Simulation summary

At the rigid-ion Morse (force field) level, MgZnSnO4 in Imma shows a shear modulus (Hill average) of 49.48 GPa, a Young's modulus (Hill average) of 134.0 GPa, a highest zone-centre vibration of the computed cell of 837.0 cm⁻¹, a Poisson's ratio (Hill average) of 0.354, a longitudinal speed of sound in a polycrystal of 6.219 km/s and a transverse speed of sound in a polycrystal of 2.957 km/s.
At the PET-MAD-S 1.6 (machine-learned potential) level, ordered AlAs0.75Sb0.25 in Pmm2 shows a shear modulus (Hill average) of 36.40 GPa, a Young's modulus (Hill average) of 91.35 GPa, a Poisson's ratio (Hill average) of 0.255, a Vickers hardness (empirical estimate) of 5.496 GPa, a longitudinal speed of sound in a polycrystal of 5.357 km/s and a transverse speed of sound in a polycrystal of 3.073 km/s.
At the MACE-MPA-0+D3(BJ) (machine-learned potential) level, Bi2Sb2S3TeSe2 in Pm shows a shear modulus (Hill average) of 16.50 GPa, a Young's modulus (Hill average) of 43.04 GPa, a highest zone-centre vibration of the computed cell of 273.6 cm⁻¹, an energy of mixing from Bi2Sb2S3Te3 and Bi2Sb2S3Se3 in the R3m structure of 4.180 meV/atom and a Poisson's ratio (Hill average) of 0.304.
According to GFN1-xTB (tight binding), 3C-SiC in F-43m has a shear modulus (Hill average) of 137.3 GPa, a Young's modulus (Hill average) of 336.7 GPa, an elastic constant C11 of 330.1 GPa, an elastic constant C12 of 141.9 GPa, an elastic constant C44 of 176.9 GPa and a Poisson's ratio (Hill average) of 0.226. As measured, SiC (F-43m) has a shear modulus of 168 GPa (β, single crystal, unrelaxed, resolved on {111}<110> slip system, from measured elastic constants), a Young's modulus of 450 GPa (polycrystal, CVD, average of commercial grades), a C11 of 395 GPa, a C12 of 142 GPa (cubic), a C44 of 256 GPa (cubic) and a Poisson's ratio of 0.19 (β).
According to SevenNet-0 (machine-learned potential), TiSc2SiO7 in Cm has a shear modulus (Hill average) of 53.79 GPa, a Young's modulus (Hill average) of 142.3 GPa, a Poisson's ratio (Hill average) of 0.323, a longitudinal speed of sound in a polycrystal of 7.866 km/s, a transverse speed of sound in a polycrystal of 4.021 km/s and an elastic Debye temperature of 576.2 K.
According to PET-OMat-S (machine-learned potential), AlBAs2 in P-4m2 has a shear modulus (Hill average) of 60.31 GPa, a Young's modulus (Hill average) of 148.0 GPa, a Poisson's ratio (Hill average) of 0.227, a longitudinal speed of sound in a polycrystal of 6.384 km/s, a transverse speed of sound in a polycrystal of 3.792 km/s and an elastic Debye temperature of 472.1 K.
According to PET-OMat-S (machine-learned potential), RuCoCuAl3 in Amm2 has a shear modulus (Hill average) of 69.27 GPa and a Young's modulus (Hill average) of 181.5 GPa.
At the PET-MAD-S 1.6 (machine-learned potential) level, ordered Al0.75In0.25As in P-43m shows a shear modulus (Hill average) of 35.24 GPa, a Young's modulus (Hill average) of 89.31 GPa, an energy of mixing from InAs and AlAs in the F-43m structure of 12.66 meV/atom, a Poisson's ratio (Hill average) of 0.267, a Vickers hardness (empirical estimate) of 5.321 GPa and a longitudinal speed of sound in a polycrystal of 5.108 km/s.
At the PET-OMAD-S (machine-learned potential) level, Ti6TaNbSi8 in Cmmm shows a shear modulus (Hill average) of 51.20 GPa, a Young's modulus (Hill average) of 137.0 GPa, a highest zone-centre vibration of the computed cell of 392.0 cm⁻¹ and an energy of mixing from Ti3TaSi4 and Ti3NbSi4 in the Pmmm structure of -0.146 meV/atom.
At the MACE-MPA-0 (machine-learned potential) level, BeGePAs in R3m shows a shear modulus (Hill average) of 39.68 GPa, a Young's modulus (Hill average) of 103.1 GPa, an elastic constant C11 of 136.1 GPa, an elastic constant C12 of 55.69 GPa, an elastic constant C13 of 53.78 GPa and an elastic constant C33 of 172.6 GPa.
According to WC, zinc-blende CdSe in F-43m has a shear modulus (Hill average) of 14.66 GPa, a Young's modulus (Hill average) of 40.37 GPa, an elastic constant C11 of 66.00 GPa, an elastic constant C12 of 48.64 GPa, an elastic constant C44 of 20.84 GPa and a Poisson's ratio (Hill average) of 0.376. Measurements on CdSe (F-43m) find a Young's modulus of 53 GPa (film, on GaSb (211)B substrate, nanoindentation). Measurements on CdSe (P63mc) find a shear modulus of 15.3 GPa and a Poisson's ratio of 0.37.
At the SevenNet-l3i5 (machine-learned potential) level, Mo3Nb3C5N in P31m shows a shear modulus (Hill average) of 92.48 GPa, a Young's modulus (Hill average) of 243.1 GPa, an elastic constant C11 of 353.7 GPa, an elastic constant C12 of 142.7 GPa, an elastic constant C13 of 135.2 GPa and an elastic constant C33 of 437.1 GPa.
At the MACE-MPA-0 (machine-learned potential) level, La3SrSi8 in C222 shows a shear modulus (Hill average) of 36.60 GPa, a Young's modulus (Hill average) of 94.06 GPa, a highest zone-centre vibration of the computed cell of 365.0 cm⁻¹ and an energy of mixing from SrSi2 and LaSi2 in the I41/amd structure of 15.81 meV/atom.
According to PET-MAD-S 1.6 (machine-learned potential), MoW2N3 in P-62m has a shear modulus (Hill average) of 123.1 GPa, a Young's modulus (Hill average) of 327.9 GPa, an elastic constant C11 of 505.8 GPa, an elastic constant C12 of 196.9 GPa, an elastic constant C13 of 229.7 GPa and an elastic constant C33 of 624.5 GPa.
At the MACE-MPA-0+D3(BJ) (machine-learned potential) level, Ti4Sr2PbBaO12 in P4/mmm shows a shear modulus (Hill average) of 104.9 GPa, a Young's modulus (Hill average) of 263.5 GPa, an elastic constant C11 of 326.7 GPa, an elastic constant C12 of 99.69 GPa, an elastic constant C13 of 113.1 GPa and an elastic constant C33 of 314.7 GPa.
According to SevenNet-l3i5+D3(BJ) (machine-learned potential), ordered Sn0.5Si0.5O2 in C2 has a shear modulus (Hill average) of 11.86 GPa, a Young's modulus (Hill average) of 29.52 GPa, a highest zone-centre vibration of the computed cell of 1108 cm⁻¹, a Poisson's ratio (Hill average) of 0.244, a longitudinal speed of sound in a polycrystal of 3.230 km/s and a transverse speed of sound in a polycrystal of 1.878 km/s.